DFT results

We ran HSE06+BSE on monoclinic WMgO4 (-2% isotropic strain within the (001) plane) and found that its exciton binding energy (lowest direct state) is 1.124 eV, its excitation energy of the lowest-lying bright excitonic state is 4.148 eV and its n_BSE(589 nm) is 2.207. When unstrained WMgO4 (P2/c) is measured, the refractive index is 2.2027 (at 633 nm, greatest principal value, prism coupler).